First-principles data

vanadium disulfide, ultrathin sheet, ε_biax = +3% in plane by GGA-PBE (remark: without LO-TO splitting) => maximum zone-center phonon frequency (no LO-TO splitting) 402 cm-1
zinc-blende InP [F-43m] by GGA-PBE (remark: without LO-TO splitting) => maximum zone-center phonon frequency (no LO-TO splitting) 285 cm-1 [expt.: highest zone-centre phonon = 304 cm⁻¹ (at room temperature, by Raman scattering, on a single crystal)]
PtRuIr2Si8 [Pmm2] by PET-OMat-S (machine-learned potential) (remark: without LO-TO splitting) => maximum zone-center phonon frequency (no LO-TO splitting) 375 cm-1
hcp elemental silver [P6_3/mmc], [0001] axis strained uniaxially by -0.5% by SCC-DFTB (tight binding) (remark: without LO-TO splitting) => maximum zone-center phonon frequency (no LO-TO splitting) 105 cm-1
Al6CuPt2 [I4/mmm], under biaxial strain of +0.75% in the (001) plane by MACE-MPA-0 (machine-learned potential) (remark: without LO-TO splitting) => maximum zone-center phonon frequency (no LO-TO splitting) 291 cm-1
strontium chloride [Pnnm], using the CaCl2 cell parameters by optB88-vdW (remark: without LO-TO splitting) => maximum zone-center phonon frequency (no LO-TO splitting) 270 cm-1
AlGa2P3 [P3m1] by PET-OMat-S (machine-learned potential) (remark: without LO-TO splitting) => maximum zone-center phonon frequency (no LO-TO splitting) 431 cm-1
NaLaAlTaO6 [F-43m] by CHGNet 0.3.0 (machine-learned potential) (remark: without LO-TO splitting) => maximum zone-center phonon frequency (no LO-TO splitting) 930 cm-1
galena (PbS) [Fm-3m] by PET-MAD-S 1.6 (machine-learned potential) (remark: without LO-TO splitting) => maximum zone-center phonon frequency (no LO-TO splitting) 72 cm-1 [expt.: highest zone-centre phonon = 65.04 cm⁻¹ (300 K, zone-centre TO phonon)]
Hf2SSe3 [P3m1] by PET-MAD-S 1.6+D3(BJ) (machine-learned potential) (remark: without LO-TO splitting) => maximum zone-center phonon frequency (no LO-TO splitting) 301 cm-1
SnGe2S3 [Immm] by PET-OMat-S (machine-learned potential) (remark: without LO-TO splitting) => maximum zone-center phonon frequency (no LO-TO splitting) 201 cm-1
caesium antimonide [Fm-3m], at 2 gigapascals by r2SCAN meta-GGA (remark: without LO-TO splitting) => maximum zone-center phonon frequency (no LO-TO splitting) 89 cm-1
TaSbO5 [I4mm] by LDA+U (remark: without LO-TO splitting) => maximum zone-center phonon frequency (no LO-TO splitting) 1017 cm-1
PtTe2, sheet by GGA-PBEsol (remark: without LO-TO splitting) => maximum zone-center phonon frequency (no LO-TO splitting) 182 cm-1
In2TeSe [R3m], (0001) biaxial strain, ε∥ = -4.5%, ε⊥ = 0 by PBE+D3(BJ) (remark: without LO-TO splitting) => maximum zone-center phonon frequency (no LO-TO splitting) 226 cm-1
BCT-zinc(II) oxide, [001] axis strained uniaxially by -1% by RPBE (remark: without LO-TO splitting) => maximum zone-center phonon frequency (no LO-TO splitting) 562 cm-1 [expt.: ZnO (P63mc): highest zone-centre phonon = 552 cm⁻¹ (the silent B1 mode, at 10 K, by inelastic neutron scattering, on a single crystal)]
Sr2RbAsI2 [P-6m2] by GGA-PBEsol (remark: without LO-TO splitting) => maximum zone-center phonon frequency (no LO-TO splitting) 169 cm-1
W8Ni3Co [Pm-3m] by SevenNet-l3i5 (machine-learned potential) (remark: without LO-TO splitting) => maximum zone-center phonon frequency (no LO-TO splitting) 252 cm-1
Ga2CS [R3m], [0001] axis strained uniaxially by -1% by GGA-PBE (remark: without LO-TO splitting) => maximum zone-center phonon frequency (no LO-TO splitting) 605 cm-1
VNb2Hf2N5 [I4/mmm] by PET-OMat-S (machine-learned potential) (remark: without LO-TO splitting) => maximum zone-center phonon frequency (no LO-TO splitting) 633 cm-1
B2 TaRu [Pm-3m] by r2SCAN meta-GGA (remark: without LO-TO splitting) => maximum zone-center phonon frequency (no LO-TO splitting) 139 cm-1
Al2NiRu [P4/mmm] by GGA-PBEsol (remark: without LO-TO splitting) => maximum zone-center phonon frequency (no LO-TO splitting) 392 cm-1
SrCaSn2O6 [P4/mmm] by GGA-PBE (remark: without LO-TO splitting) => maximum zone-center phonon frequency (no LO-TO splitting) 778 cm-1
GeSi7 [Pmm2], +3% [100]/[010] shear strain by AM05 (remark: without LO-TO splitting) => maximum zone-center phonon frequency (no LO-TO splitting) 502 cm-1
Ge2SnTiO6 [P4mm] by GGA-PBEsol (remark: without LO-TO splitting) => maximum zone-center phonon frequency (no LO-TO splitting) 868 cm-1
InBNP [P3m1], under biaxial strain of -0.8% in the (0001) plane by GGA-PBEsol (remark: without LO-TO splitting) => maximum zone-center phonon frequency (no LO-TO splitting) 933 cm-1
wurtzite aluminum arsenide [P6_3mc], (0001) biaxial strain, ε∥ = +3%, ε⊥ = 0 by revPBE+D3(BJ) (remark: without LO-TO splitting) => maximum zone-center phonon frequency (no LO-TO splitting) 356 cm-1 [expt.: unstrained AlAs (zinc blende, F-43m): highest zone-centre phonon = 363 cm⁻¹ (Raman)]
rock-salt rubidium chloride by GGA-PBEsol (remark: without LO-TO splitting) => maximum zone-center phonon frequency (no LO-TO splitting) 113 cm-1 [expt.: RbCl (Fm-3m): highest zone-centre phonon = 118 cm⁻¹ (film, far-infrared transmission)]
CuBiTeCl2 [Cmcm] by optB88-vdW (remark: without LO-TO splitting) => maximum zone-center phonon frequency (no LO-TO splitting) 276 cm-1
IrMo2ZrSi4 [Pm] by PET-OMat-S (machine-learned potential) (remark: without LO-TO splitting) => maximum zone-center phonon frequency (no LO-TO splitting) 449 cm-1
ZnMgSSe [R3m], using the CdZnSSe cell parameters by PET-MAD-S 1.6 (machine-learned potential) (remark: without LO-TO splitting) => maximum zone-center phonon frequency (no LO-TO splitting) 317 cm-1
Pb2SSe [P3m1], using the Hg2SSe cell parameters by GGA-PBE (remark: without LO-TO splitting) => maximum zone-center phonon frequency (no LO-TO splitting) 276 cm-1